Al2Cu (Immm) by r2SCAN+D3(BJ) => density of states N(E) averaged over approximately E_F ± 0.2 eV 0.324 states/eV per atom, average Fermi velocity 11.24 10⁵ m/s
bronze-phase TiO2, (100) surface, film 11.6 angstroms in thickness by PBEsol (remark: doubtful: a label or description may not fit the structure that was computed) => γ_surf 1.55 J/m2 [measured: TiO2 (rutile, P42/mnm): mean surface energy 2.2 J/m² (calorimetry)]
Zn2SSe (P3m1, no. 156), (11-20) surface, film 3.9 angstroms in thickness by HSE06@PBE => calculated band gap 3.94 eV
Li2NiW2O8 (P-1, no. 2) by revPBE => largest atomic spin magnetic moment 1.568 μB [measured: ordered moment 1.8 μB (triclinic, for Ni, 1.5 K, neutron powder diffraction)]
Hf3Ge3N4O6 (Amm2, no. 38) by MACE-MPA-0+D3(BJ) (machine-learned potential) => mean atomic volume 12.6 A^3/atom
GeSb2Se2Te2 (R3m), Zn substituting for Sb (site 2 of 2), 1 in 8 by rev-vdW-DF2 => substitution energy -0.36 eV
Pb3SnO4 (P4mm, no. 99), Sb atom occupying a Sn lattice site (SbSn), 1 in every 4 substituted by r2SCAN => calculated largest eigenvalue gap in the neighborhood of the Fermi level 1.099 eV, calculated HOMO-LUMO gap 0.000 eV
Ga (Cmce, no. 64) by LDA (remark: doubtful) => average Fermi velocity 7.206 10⁵ m/s
Zr2CN (R-3m, no. 166), (10-10) surface, film 4.7 angstroms in thickness by PBE => density of states N(E) averaged over approximately E_F ± 0.2 eV 0.566 states/eV per atom
GaAl2 (C2/m, no. 12), (001) surface, film 14.1 angstroms in thickness by PBE => γ_surf 0.66 J/m2
Ni3IrGe2Si2 (I4mm, no. 107), (100) surface, film 9.3 angstroms in thickness by PBE => calculated band gap 0.00 eV
MnFePdNi (Ama2), (100) surface, 6.5 Å film by PBE => density of states N(E) averaged over approximately E_F ± 0.2 eV 0.885 states/eV per atom, spin polarisation in the vicinity of the Fermi level -67.71 %, largest atomic spin magnetic moment 3.796 μB